compound & space group & system & functional & remark & result & experiment \\
\hline
XeC₂O₄F₂ & C2/m, no. 12 & (100) biaxial strain, ε = -3% & HSE06+D3(BJ) & - & calculated smallest direct gap 5.507 eV; mean in-plane stress, positive in tension -0.310 GPa & - \\
SnPt4Te10 & C2/m & at 3 GPa & rev-vdW-DF2 & - & volume 25.1 Å³/atom & - \\
Cu3N & Pm-3m & -1.6% biaxial strain in the (110) plane & DFT (PBEsol) & - & calculated band gap 0.00 eV & unstrained Cu3N (anti-ReO3, Pm-3m): optical gap = 1.92 eV (UV-vis absorption) \\
BaVS₃ (barium vanadium sulfide) & Pm3̄m, no. 221 & - & DFT (r2SCAN) & - & density of states within about 0.2 eV of the Fermi level 0.706 states/eV per atom; spin polarisation near the Fermi level 89.57 % & - \\
Sn4Pb & P-3m1 & - & hybrid DFT (HSE06) & - & calculated band gap 0.00 eV & - \\
PtCo₃Fe₃Mn & P4mm, no. 99 & (001) biaxial strain, ε = -2% & PET-OMat-S (machine-learned potential) & not the ground state & energy relative to the unstrained cell 4.165 meV/atom; mean in-plane stress, positive in tension -3.067 GPa & - \\
InTlHf₂Sc₄ & P4/mmm, no. 123 & (001) biaxial strain, ε∥ = +1.5%, ε⊥ = 0 & HSE12s & - & density of states within about 0.4 eV of the Fermi level 0.835 states/eV per atom; energy relative to the unstrained cell 5.034 meV/atom; mean in-plane stress, positive in tension 2.265 GPa & - \\
TaMg₂N₃ & C2/m, no. 12 & - & DFT (r2SCAN) & - & formation energy -1.32 eV/atom & - \\
ordered Mg₀.₅Hg₀.₅Se & P4̄m2, no. 115 & - & TM & - & volume 27.5 Å³/atom & - \\
AlAu₂Mn & Pmmm, no. 47 & lattice parameters set to MnAu₂Ga values & DFT (PBEsol) & - & net magnetic moment 0.00 μB/atom & unstrained AlAu2Mn (Fm-3m): saturation moment per atom = 0.775 μB \\
InTiTe2 & P4/mmm & - & DFT (r2SCAN) & - & density 6.279 g/cm³; mean distance to the nearest neighbour 3.010 Å; lattice constant a 4.257 Å; lattice constant c 6.097 Å; mean distance from the Ti site to its 6 nearest neighbours 3.023 Å & - \\
Co₂NiGe₂ & P4/mbm, no. 127 & lattice parameters set to PdCo₂Ge₂ values & GAM & - & density of states within about 0.2 eV of the Fermi level 0.829 states/eV per atom & - \\
PdPt2AsTe & P21/m & - & rMS-RPBEl & - & formation energy -0.27 eV/atom & - \\
MnCo₂Fe₃ & P3̄m1, no. 164 & - & MACE-MPA-0 (machine-learned potential) & - & shear modulus (Hill average) 85.81 GPa; Young's modulus (Hill average) 219.8 GPa; elastic constant C11 320.1 GPa; elastic constant C12 107.9 GPa; elastic constant C13 72.78 GPa; elastic constant C33 356.6 GPa & - \\
MgSe2 & P-3m1 & - & r2SCAN+D3(BJ) & - & volume 22.1 Å³/atom & - \\
Ba2PbS3 & P-3m1 & P-3m1 order with 17% unlike pairs & hybrid DFT (HSE06) & - & formation energy -1.70 eV/atom & - \\
B₅P₂AsSb₂ & Imm2, no. 44 & - & r2SCAN+D3(BJ) & - & hole mass (harmonic mean over directions) 0.230 m_e & - \\
Sr₃TeS₆ & C2/m, no. 12 & - & rSCAN & doubtful: the gap is so narrow that the bands may be inverted & mean electron effective mass 0.60 m_e & - \\
Al₂GeS & I4̄2d, no. 122 & at p = 6 GPa & TASK & - & hole mass (harmonic mean over directions) 0.542 m_e; median energy of the optical transitions 5.342 eV & - \\
BiZnP & P3m1, no. 156 & - & MACE-MPA-0 (machine-learned potential) & without LO-TO splitting & highest zone-center phonon frequency 182 cm-1 & - \\
AsS (arsenic monosulfide) & P6₃mc, no. 186 & - & r2SCAN+D3(BJ) & - & volume 24.1 Å³/atom & AsS (P21/c): volume = 24.89 Å³/atom (293 K, diffraction) \\
ordered Cd₀.₂Zn₀.₈O & I4/mmm, no. 139 & (001) biaxial strain, ε = +1% & DFT (PBEsol) & - & energy relative to the unstrained cell 1.247 meV/atom; mean in-plane stress, positive in tension 1.967 GPa & - \\
B1 uranium arsenide & - & - & hybrid DFT (HSE06) & doubtful & energy relative to the Pm-3m structure -254.5 meV/atom & - \\
Li₄CaP₂ & R3̄m, no. 166 & - & DFT (PBEsol) & - & lattice constant a 4.191 Å; lattice constant c 22.30 Å; density 1.906 g/cm³; mean distance to the nearest neighbour 2.544 Å & - \\